Simulation summary

Crystal	Symmetry	System	Theory	Remark	Result	experiment
Na$_{2}$CuTaS$_{4}$	I$\bar{4}$2m	-	r2SCAN meta-GGA	-	hole effective mass (harmonic mean over directions) 1.775 m_e	-
NiSnF$_{6}$	R$\bar{3}$	at a pressure of 5 GPa	HSEsol	-	calculated VBM–CBM gap 5.25 eV	-
In$_{3}$Sn$_{2}$	P$\bar{3}$m1	-	PBEsol+D3	doubtful: it includes the strain energy of another functional's geometry	heat of formation 0.04 eV atom⁻¹	-
MgTiCuZn	F-43m	at 20 GPa	DFT (PBEsol)	without LO-TO splitting	top zone-centre optical mode 359 cm-1	-
Ir3Li	P4/mmm	on the lattice of Ir3Zn	r2SCAN meta-GGA	-	nearest-neighbor distance averaged over all atoms 2.687 Å; average distance from the Li site to its 12 nearest neighbors 2.720 Å	-
K$_{3}$TaS$_{2}$Se$_{2}$	Fmm2	-	MN12-SX	-	calculated min. direct gap 3.003 eV	-
SnCd$_{4}$Se$_{5}$	I$\bar{4}$	-	r2SCAN meta-GGA	-	softest optical mode frequency at q = 0 (negative if unstable) 36.95 cm-1; one-third of the trace of the high-frequency dielectric tensor 7.072; directionally averaged long-wavelength refractive index 2.659	-
GeSi3	I-42d	+3% uniaxial strain along [100], other dimensions held	MACE-MPA-0 (machine-learned potential)	-	energy relative to the unstrained structure 7.155 meV atom⁻¹; uniaxial stress (+ tensile, − compressive) 3.615 GPa	-
FeSi-type PdAl	-	-	RPA@r2SCAN	-	heat of formation -0.93 eV atom⁻¹	PdAl (phase not stated): formation enthalpy = -185 kJ/mol
NbSiAs	P4/nmm	(110)-plane biaxial strain: -1%	r2SCAN meta-GGA	-	lattice parameter along the a axis 3.492 Å; c 7.843 Å; density ρ 6.803 g/cm³; nearest-neighbor distance averaged over all atoms 2.589 Å; shortest center-to-vertex distance in the Nb coordination polyhedron 2.654 Å; longest Nb–neighbour distance in the first coordination sphere 2.810 Å	unstrained NbSiAs (P4/nmm): a = 3.491, c = 7.899 Å
Ca2AsH	P-3m1	-	LAK	-	heat of formation -0.69 eV atom⁻¹	-
Au$_{2}$CdGeSe$_{2}$Te$_{2}$	C2	-	DFT-LDA	-	average volume per atom 25.9 Å3/atom	-